Calculated properties

Task: estimate the r2SCAN+D4 result for Bi2O2Se in I4/mmm.
Answer: enthalpy of formation -1.10 eV/atom
As measured, it has a formation enthalpy of -438 kJ/mol (give or take 0.035, at 298 K, from decomposition pressures).

Q: What does r2SCAN+rVV10, against HSE06's band edges give for the hydrogen interstitial in Ga₂SbAsSe₂ in P3m1?
A: The donor ionization energy is 0.91 eV, the defect acceptor level above the valence band edge is 0.24 eV, the deepest defect transition level, from the nearer of the VBM and CBM is 0.24 eV and the E_f(H_i⁺, EF = E_VBM) is 1.33 eV.

Q: What does r²SCAN give for cubic iron monogermanide?
A: The calculated E_gap is 0.00 eV.
Experimentally, it has a band gap of 0 eV (a metal, no gap).

Q: What does r²SCAN give for Sc₂HfO₅ in Cmcm?
A: The K0 is 171 GPa.

Q: What does r²SCAN give for Sr₃SiN₃ in R-3?
A: The net spin moment is 0.00 Bohr magnetons per atom.

Q: What does r²SCAN give for EuSn22WO48 in Cmm2 (remark: the magnetic order is undecided)?
A: The maximum on-site magnetic moment is 6.16 Bohr magnetons, the spontaneous magnetization is 0.00 T, the spin polarization ratio at the Fermi energy (absolute value) is 0.00 % and the FM stabilisation energy against the most favourable competing order is -1 meV per magnetic atom.

Task: estimate the r2SCAN+rVV10 result for MgIn₂AlSb₃Te in P1.
Answer: calculated direct gap Eg^dir 1.04 eV

Q: What does r²SCAN give for the (201) surface of Ni5Ir2Zn in P4/mmm?
A: The surface energy σ is 1.94 J/m^2.

Task: estimate the r²SCAN result for Nb₄V₃C₆ in R3.
Answer: enthalpy of formation -0.62 eV/atom

Task: estimate the r2SCAN+rVV10 result for GdHg₃Cd₁₂PS₁₅ in R3m (remark: the magnetic order is undecided).
Answer: maximum on-site magnetic moment 6.98 Bohr magnetons, spontaneous magnetization 0.10 T and FM stabilisation energy against the most favourable competing order -1 meV per magnetic atom

Q: What does PBEsol give for ordered Hf₀.₇₅Zr₀.₂₅C in Pm-3m?
A: The enthalpy of formation is -0.97 eV/atom.

Q: What does r2SCAN+U+rVV10 give for LiMoF₇ in P2₁3?
A: The net spin moment is 0.00 Bohr magnetons per atom.

Task: estimate the r²SCAN result for In₂ThN₂ in Cm.
Answer: average volume per atom 20.7 Å3/atom

Q: What does r²SCAN give for ThHfZrN₄ in Cmc2₁?
A: The net spin moment is 0.00 Bohr magnetons per atom.

Task: estimate the r²SCAN result for CdP₂H in C2/c.
Answer: K0 47 GPa

Q: What does r²SCAN give for ScTi₈O₆ in P2/c?
A: The average volume per atom is 12.3 Å3/atom.

Q: What does r²SCAN give for a (100)-oriented surface of FePd₁₂Pt₃ in Im-3m?
A: The surface energy σ is 1.84 J/m^2.

Q: What does r²SCAN give for Al₈C₃N₄ in R3m?
A: The density ρ is 3.11 g/cm^3 and the atomisation energy per atom is 5.62 eV/atom.
As measured, Al8C3N4 (R-3m) has a density of 3.05 g/cm³.

Q: What does r²SCAN give for Ti₃WSi₄As₄ in P4mm?
A: The net spin moment is 0.00 Bohr magnetons per atom.

Task: estimate the optB86b-vdW result for In₅O₅(OH)Cl₄ in Cmc2₁.
Answer: enthalpy of formation -1.52 eV/atom

Q: What does HSE06 give for Cd2Zn4(NH2)3F9 in P21?
A: The enthalpy of formation is -1.52 eV/atom.

Task: estimate the r2SCAN+U result for RbSrBiF6 in Cm.
Answer: density ρ 5.34 g/cm^3 and energy above the convex hull of competing phases 30 meV/atom

Task: estimate the r²SCAN result for Er₆Ge₂SiS₁₄ in P3.
Answer: enthalpy of formation -1.71 eV/atom

Task: estimate the r2SCAN+rVV10 result for Li₄UO₅ in I4/m.
Answer: calculated E_gap 2.35 eV